{"compound": "TcCo3", "space_group": "Pm-3m", "method": "GGA-PBE", "unscreened plasma energy averaged over polarisation directions [eV]": 5.479, "orientationally averaged ρλ figure of merit [10⁻¹⁶ Ω m²]": 5.429, "ΔH_mix from the Fm-3m end members Tc and Co [meV per atom]": 74.14, "Poisson's ratio (Hill)": 0.273, "polycrystalline longitudinal elastic wave velocity v_l [km s⁻¹]": 6.566, "transverse wave speed c_T in a polycrystalline solid [km s⁻¹]": 3.667}
{"compound": "Pt2NiCo", "space_group": "I4/mmm", "method": "GGA-PBEsol", "unscreened plasma energy averaged over polarisation directions [eV]": 6.419, "intraband plasma frequency ω_p (E ∥ ab) [eV]": 6.777, "free-carrier plasma energy in the c direction [eV]": 5.637, "orientationally averaged ρλ figure of merit [10⁻¹⁶ Ω m²]": 5.933, "(ρλ)_ab [10⁻¹⁶ Ω m²]": 5.184, "ρλ along the c-axis [10⁻¹⁶ Ω m²]": 8.343}
{"compound": "Ag", "space_group": "Fm-3m", "method": "GGA-PBE", "unscreened plasma energy averaged over polarisation directions [eV]": 8.987, "orientationally averaged ρλ figure of merit [10⁻¹⁶ Ω m²]": 8.675, "near-Fermi-level density of states (DOS, window half-width ≈ 0.4 eV) [states/eV per atom]": 0.311, "lab value": "plasma energy = 9 eV"}
{"compound": "PtAu", "space_group": "P4/mmm", "method": "GGA-PBEsol", "unscreened plasma energy averaged over polarisation directions [eV]": 6.948, "intraband plasma frequency ω_p (E ∥ ab) [eV]": 7.123, "free-carrier plasma energy in the c direction [eV]": 6.584, "orientationally averaged ρλ figure of merit [10⁻¹⁶ Ω m²]": 7.252, "(ρλ)_ab [10⁻¹⁶ Ω m²]": 6.771, "ρλ along the c-axis [10⁻¹⁶ Ω m²]": 8.451}
{"compound": "Pt", "space_group": "Fm-3m", "method": "r²SCAN", "unscreened plasma energy averaged over polarisation directions [eV]": 8.635, "orientationally averaged ρλ figure of merit [10⁻¹⁶ Ω m²]": 3.671, "lab value": "plasma energy = 5.1 eV"}
{"compound": "face-centered cubic ruthenium", "method": "GGA-PBE", "unscreened plasma energy averaged over polarisation directions [eV]": 10.43, "orientationally averaged ρλ figure of merit [10⁻¹⁶ Ω m²]": 3.529, "Poisson's ratio (Hill)": 0.259, "polycrystalline longitudinal elastic wave velocity v_l [km s⁻¹]": 6.705, "transverse wave speed c_T in a polycrystalline solid [km s⁻¹]": 3.826, "θ_D from elastic constants [K]": 528.7, "lab value": "Ru (P63/mmc): product of resistivity and mean free path = 5.06 10⁻¹⁶ Ω m² (film, by Fuchs' model, Fuchs-Sondheimer fit of resistivity against thickness), longitudinal speed of sound = 6530 m/s, transverse speed of sound = 3.93 km/s (single crystal, 295 K); Ru (hcp, P63/mmc): Poisson's ratio = 0.25 (298 K, annealed); Ru (hexagonal, P63/mmc): Debye temperature = 600 K (approximate)"}